Simulation summary

## ZnMg₅Be₂S₈ (C2, monoclinic)
PBEsol results
remark: doubtful: it relaxed to a cell whose proportions differ from the given one's by over 8%
V/N: 20 Å³ per atom

## kermesite (Sb₂OS₂) (P1̄, triclinic)
rev-vdW-DF2 results
V/N: 22 Å³ per atom
measured: volume 21.36 Å³/atom (diffraction)

## Ba3SrV2O8 (Amm2)
PBEsol results
V/N: 14 Å³ per atom

## Au₃Rb₂CsSbAs (R3m, rhombohedral)
r2SCAN results
V/N: 33 Å³ per atom

## Al8P5As3 (Pm)
PBEsol results
V/N: 21 Å³ per atom

## B11 TiAg (P4/nmm)
LDA results
V/N: 16 Å³ per atom
measured: TiAg (P4/mmm): volume 17.17 Å³/atom (diffraction)

## Ni₃CaSr₅Si₉ (Amm2, orthorhombic)
r2SCAN results
V/N: 22 Å³ per atom

## CoCrMn₇ (Fmm2, orthorhombic)
MEAM (force field) results
V/N: 12 Å³ per atom

## RbMgSb (P4/nmm)
PET-OMAD-S (machine-learned potential) results
V/N: 33 Å³ per atom

## Hg₄CdTe₅ (Imm2, orthorhombic)
Stillinger-Weber (force field) results
V/N: 34 Å³ per atom

## Cd6SSe5 (Cmmm)
PBEsol results
V/N: 22 Å³ per atom

## PtNiCoSi₃ (Pm, monoclinic)
BEEF-vdW results
V/N: 13 Å³ per atom